First-principles data

Crystal & Space group & Case & Functional & Remark & Result & experimental value \\
\hline
Sr₂Ru₄Si₂AsP & Amm2 & -1% uniaxial deformation along [010] & optB88-vdW & - & density of states within about 0.2 eV of the Fermi energy 0.457 states/eV per atom & - \\
A15 trichromium silicide & - & (110) biaxial strain, ε = -1.2% & r²SCAN & - & density of states within about 0.2 eV of the Fermi energy 0.639 states/eV per atom; strain energy 5.622 meV atom⁻¹; mean in-plane stress (negative in compression) -6.856 GPa & - \\
SrCu₂SiS₄ & I4̄2m & (001) biaxial strain, ε∥ = +3.6%, ε⊥ = 0 & HISS & without LO-TO splitting & highest optical phonon frequency at Γ 517 1/cm & - \\
Li2LaBiSe4 & P2/m & - & rSCAN & doubtful: it includes the strain energy of another functional's geometry & E_form -1.38 eV per atom & - \\
In4AlBi5 & I-4 & - & r²SCAN & - & E_form -0.07 eV per atom & - \\
Be₂Sn₂P₃Bi & C2 & - & GGA-PBEsol & - & compression modulus 68 GPa & - \\
Pb₄SnSe₂Te₃ & R3m & - & HSE06 & - & volume 31.9 Å³ per atom & - \\
Fe₈B₃C & P422 & - & WC & - & density of states within about 0.4 eV of the Fermi energy 0.834 states/eV per atom; near-EF spin polarization -18.73 %; maximum spin magnetic moment on a single atom 1.912 μ_B & - \\
lithium tetraselenophosphate & P4̄3m & - & GGA-PBEsol & - & CBM effective mass 0.74 m₀ & - \\
Sr₂CdSb₂ & Cmc2₁ & - & SevenNet-0 (machine-learned potential) & - & E_form -0.85 eV per atom & - \\
monoclinic lanthanum orthoniobate & - & - & GGA-PBEsol & - & static dielectric constant κ 23.9 & static permittivity = 19.3 (microwave dielectric ceramic) \\
HfMoPt₄ & Pmmm & - & PBEsol+DMFT & - & largest long-lived d-shell local moment in the paramagnetic state 0.134 μ_B; largest instantaneous d-shell moment m_inst 1.795 μ_B; ratio of the quasiparticle effective mass to the band mass 1.055 & - \\
Cs₂TaSCl₅ & I4mm & - & PBEsol+SOC & - & computed lowest direct band-gap energy E_dir 2.261 eV & - \\
Sc₃CoAl₃Ge₂ & P6̄2m & (101̄0) biaxial strain, ε = +1% & GGA-PBEsol & - & volume 16.7 Å³ per atom & - \\
Au₄In₃GaO₈ & P3̄m1 & - & r²SCAN & - & E_form -1.17 eV per atom & - \\
Ti₆InGe & P6̄m2 & - & HISS & - & computed Eg 0.00 eV & - \\
wurtzite magnesium telluride & P6₃mc & - & GGA-PBEsol & - & volume 33.4 Å³ per atom & volume = 33.00 Å³/atom (diffraction) \\
cubic cadmium monosulfide & F4̄3m & shear strain of +4.5% between the [110] and [001] directions & r²SCAN & - & softest optical mode frequency at q = 0 (negative if unstable) 228.2 1/cm & - \\
HfCo₂Cu & P4/mmm & - & r2SCAN+SOC & - & net spin moment 0.22 Bohr magnetons per atom & - \\
In4GaAs5 & Imm2 & - & r²SCAN & - & a-axis length 4.255 Å; b lattice parameter 21.30 Å; lattice parameter c 6.019 Å; D_calc 5.502 g/cm³; average nearest-neighbor distance 2.569 Å; shortest center-to-vertex distance in the As coordination polyhedron 2.462 Å & - \\
Na₂ZnSnSeTe₃ & Cm & - & r²SCAN & - & D_calc 4.230 g/cm³; average nearest-neighbor distance 2.660 Å; a-axis length 8.523 Å; b lattice parameter 8.747 Å; lattice parameter c 8.347 Å; conventional unit cell angle β 119.2 degrees & - \\
strontium nitride chloride & R3̄m & - & GGA-PBEsol & without LO-TO splitting & highest optical phonon frequency at Γ 388 1/cm & - \\
Na₃Sr₃AsSb₂ & P6̄2m & - & r²SCAN & - & volume 30.4 Å³ per atom & - \\
TiPt₂ & I4/mmm & - & PBEsol+DMFT & - & largest long-lived d-shell local moment in the paramagnetic state 0.099 μ_B; largest instantaneous d-shell moment m_inst 1.535 μ_B; ratio of the quasiparticle effective mass to the band mass 1.073 & - \\